1. Ni4AuAgIn6 (P2/m), neutral Ag-on-Ni antisite (site 3 of 4), 36-atom cell: r2SCAN+rVV10 density of states within about 0.4 eV of the Fermi level 0.413 states/eV per atom
2. Pt3Se4Te2 (Cm), atomically thin sheet, 2 layers: vdW-DF3-opt2 (remark: doubtful) ionization potential 4.5 eV
3. Ga3PSb2 (R3), neutral O interstitial, 24-atom cell: LDA (remark: doubtful: the k-points may have missed a band edge, or a crossing of bands) calculated gap between filled and empty levels 0.070 eV
4. CaLa9Y2 (P4/mmm), neutral point defect Ca_i, 24-atom cell, from the pure elements: r²SCAN defect formation energy 0.8 eV
5. SrCo4Ge6 (I-42m), (0 0 1) face, 8.5 Å film: r²SCAN mean distance to the nearest neighbour 2.387 Å, distance between the film's outermost nuclei 8.002 Å, shortest distance between two atoms 2.242 Å
6. TiMnRhGe (F-43m): PBEsol energy of formation -0.6 eV per atom
7. Mn3N2 (P4/mmm): r2SCAN+rVV10 density of states within about 0.4 eV of the Fermi level 0.305 states/eV per atom, largest spin moment on one atom 3.538 μB [measured: Mn3N2 (I4/mmm): ordered moment 3.4 μB (for Mn, 11 K, neutron powder diffraction)]
8. K2CdCl4 (C2/m), (100) surface, 22.9 Å film: r²SCAN electron affinity 2.1 eV
9. Ni7Cu2 (P-31m): PBEsol bulk modulus 216 GPa
10. AgCu2PS4 (Pmn21): r2SCAN+D3(BJ) calculated widest gap near the Fermi level 1.523 eV, calculated gap between filled and empty levels 1.523 eV
11. 4H-SnS2 (P63mc), point defect Sc_Sn, 1 in 8: r2SCAN+rVV10 substitution energy -2.5 eV
12. Al (I4/mmm), (1 1 0) face, 4.0 Å film: PBEsol work function 4.5 eV [measured: Al (fcc, Fm-3m): work function 4.28 eV ((110) face)]
13. double perovskite In2MnNiO6, (0 1 0) face, 10.6 Å film: HSE06 net moment 0.5 μB per atom
14. rocksalt NpSb, (0 0 1) face, 15.3 Å film: PBEsol+D3(BJ)-ATM (remark: doubtful: it includes the strain energy of another functional's geometry) surface energy 1.3 J/m²
15. Cu2ZnSiO4 (C2/m), point defect F_O (4-fold site), 1 in 16: AM05 (remark: doubtful: it includes the strain energy of another functional's geometry) substitution energy 1.0 eV
16. YLu5Ru4Ni2 (I4/mmm): PET-OMat-S (machine-learned potential) transverse speed of sound in a polycrystal 2.105 km/s, elastic Debye temperature 265.0 K